{"formula": "As1 Ga3 Sb2", "sg": "Imm2", "case": "under uniaxial strain of -0.8% in the [100] direction", "xc": "PBE", "mean atomic volume [Å³/atom]": 28}
{"formula": "Mo2 Se1 Te3", "sg": "P3m1", "case": "under uniaxial strain of -1.6% in the [0001] direction", "xc": "PBE0", "theoretical band gap Eg [eV]": 1.6}
{"formula": "PbBr2", "sg": "Cmce", "case": "+1% biaxial strain in the (001) plane", "xc": "LDA", "theoretical lowest direct band-gap energy E_dir [eV]": 2.302, "observed": "unstrained PbBr2 (Pnma): band gap 4.1 eV (8 K, two-photon excitation spectroscopy)"}
{"formula": "Ge1 Mg4 N8 Si2 Sn1", "sg": "P1", "case": "under uniaxial strain of +1% in the [001] direction", "xc": "PBEsol", "hole effective mass (harmonic mean over directions) [m₀]": 1.706, "strain-induced change in total energy [meV atom⁻¹]": 0.666, "uniaxial stress (tension positive) [GPa]": 1.801}
{"formula": "In5AlSb6", "sg": "Cm", "xc": "PBEsol", "mean atomic volume [Å³/atom]": 34}
{"formula": "RhCu", "sg": "Cmmm", "case": "at 12 GPa", "xc": "TPSS", "electronic DOS in a window of about ±0.2 eV centered on the Fermi energy [states/eV per atom]": 1.187, "mean Fermi velocity ⟨vF⟩ [10⁵ m/s]": 3.666}
{"formula": "Ag1 Au1 S1", "sg": "Cmcm", "xc": "optB88-vdW", "remark": "doubtful: it relaxed to a cell whose proportions differ from the given one's by over 8%", "mean atomic volume [Å³/atom]": 20}
{"formula": "PbGeO3 (lead metagermanate)", "sg": "Cmcm", "xc": "PBE+D3(BJ)", "hole effective mass (harmonic mean over directions) [m₀]": 1.211, "G_VRH [GPa]": 64.70, "VRH Young's modulus [GPa]": 162.1, "Poisson's ratio (Hill)": 0.253}
{"formula": "Al1 Ga1 In2 S6", "sg": "R3", "xc": "MACE-MPA-0 (machine-learned potential)", "mean atomic volume [Å³/atom]": 20}
{"formula": "Ga1 In1 P2", "sg": "P3m1", "xc": "SevenNet-l3i5 (machine-learned potential)", "formation energy [eV atom⁻¹]": -0.3}
{"formula": "tetragonal BaTiO3", "sg": "P4mm", "case": "-0.75% biaxial strain in the (001) plane", "xc": "GW (G0W0@PBE)", "theoretical band gap Eg [eV]": 3.4, "observed": "unstrained BaTiO3 (perovskite, P4mm): band gap 3.3 eV (approximate)"}
{"formula": "As1 Ga2 In3 P4", "sg": "R3m", "case": "at 2 GPa", "xc": "PBE+D3", "mean atomic volume [Å³/atom]": 24}
{"formula": "Hg2 S1 Te1", "sg": "P3m1", "xc": "PBE+D3", "remark": "doubtful", "elastic stiffness constant C11 [GPa]": 55.27, "elastic stiffness constant C12 [GPa]": 41.67, "elastic stiffness constant C13 [GPa]": 32.85, "elastic stiffness constant C33 [GPa]": 75.36, "elastic stiffness constant C44 [GPa]": 3.14}
{"formula": "CaTiO3 (calcium titanate)", "sg": "Cmcm", "xc": "PBE", "mean atomic volume [Å³/atom]": 11, "observed": "CaTiO3 (Pnma): volume 11.18 Å³/atom (diffraction)"}
{"formula": "Ag3 Ir1", "sg": "Pnnm", "xc": "PET-OMat-S (machine-learned potential)", "formation energy [eV atom⁻¹]": 0.3}
{"formula": "NbMo2ReS8", "sg": "P-6m2", "case": "-2.25% biaxial strain in the (0001) plane", "xc": "PBE+D3(BJ)", "mean atomic volume [Å³/atom]": 17}
{"formula": "Al3 In1 P4", "sg": "P-43m", "xc": "PBEsol", "static dielectric constant ε0": 11}
{"formula": "Fe1 Pd1", "sg": "C2/m", "xc": "PBEsol", "electronic DOS in a window of about ±0.2 eV centered on the Fermi energy [states/eV per atom]": 0.662, "mean Fermi velocity ⟨vF⟩ [10⁵ m/s]": 3.777, "near-EF spin polarization [%]": -59.44, "maximum spin magnetic moment on a single atom [μ_B]": 2.864, "observed": "Fe1 Pd1 (CuAu (L1_0) type, ordered, P4/mmm): ordered moment 2.9 μB (for Fe, extrapolated to 0 K, neutron diffraction and magnetization)"}
{"formula": "wurtzite cadmium selenide", "case": "+2.4% biaxial strain in (0001), no Poisson relaxation", "xc": "HSE06", "theoretical lowest direct band-gap energy E_dir [eV]": 1.044, "observed": "unstrained CdSe (P63mc): band gap 1.74 eV (300 K)"}
{"formula": "cubic niobium nitride", "case": "in the unit cell of ZrN", "xc": "PBEsol", "incompressibility [GPa]": 190, "observed": "unstrained NbN (Fm-3m): bulk modulus 292 GPa (single crystal, from measured single-crystal elastic constants)"}
{"formula": "HfZrO4 (HZO)", "sg": "P-4m2", "case": "under uniaxial strain of -0.8% in the [110] direction", "xc": "PBEsol", "mean transverse strain ε_trans [%]": 0.171}
{"formula": "Bi2O2Se (bismuth oxyselenide)", "sg": "I4/mmm", "case": "under uniaxial strain of +1.5% in the [001] direction", "xc": "PBE", "remark": "without LO-TO splitting", "ω_max(Γ) [cm^-1]": 418}
{"formula": "GaScO3", "sg": "R32", "xc": "r²SCAN", "remark": "doubtful: it includes the strain energy of another functional's geometry", "formation energy [eV atom⁻¹]": -2.9}
{"formula": "Hg5Se2Te3", "sg": "Cm", "xc": "PW91", "theoretical band gap Eg [eV]": 0.0}
{"formula": "Cu2 S1 Se1", "sg": "P3m1", "case": "(0001) plane strained biaxially by +1%", "xc": "LDA", "mean atomic volume [Å³/atom]": 18}
{"formula": "Li4Zr2SiGeO10", "sg": "P-4m2", "xc": "PBE", "remark": "doubtful", "hole effective mass (harmonic mean over directions) [m₀]": 1.633}
{"formula": "SiC", "sg": "P3m1", "xc": "PBEsol", "density ρ [g/cm³]": 3.153, "nearest-neighbor distance averaged over all atoms [angstrom]": 1.792, "unit-cell parameter a [angstrom]": 2.751, "lattice parameter c [angstrom]": 19.33, "average distance from the C site to its 4 nearest neighbors [angstrom]": 1.723, "observed": "SiC (phase not stated): density 3.21 g/cm³ (pore-free)"}
{"formula": "Al1 Ga1 S3", "sg": "C2/m", "xc": "SevenNet-0 (machine-learned potential)", "mean atomic volume [Å³/atom]": 19}
{"formula": "4H-zinc sulphide", "case": "(0001) plane strained biaxially by -1.6%", "xc": "PET-OMat-S+D3(BJ) (machine-learned potential)", "remark": "without LO-TO splitting", "ω_max(Γ) [cm^-1]": 350, "observed": "unstrained ZnS (F-43m): highest zone-centre phonon 278 cm⁻¹ (at 16 K, by Raman scattering)"}
{"formula": "Bi1 Cl4 Cu1", "sg": "C2/m", "xc": "PBE+D3(BJ)", "average electron effective mass [m₀]": 0.70}
{"formula": "SrSe (strontium selenide)", "sg": "Fm-3m", "case": "+1.2% [001]/[110] shear strain", "xc": "GW (G0W0@PBE)", "theoretical lowest direct band-gap energy E_dir [eV]": 3.997, "observed": "unstrained SrSe (NaCl structure, Fm-3m): smallest direct gap 4.47 eV (2 K, at X)"}
{"formula": "Mn1 Ni2 Pd1", "sg": "R3m", "xc": "LDA", "remark": "not the ground state", "theoretical band gap Eg [eV]": 0.0}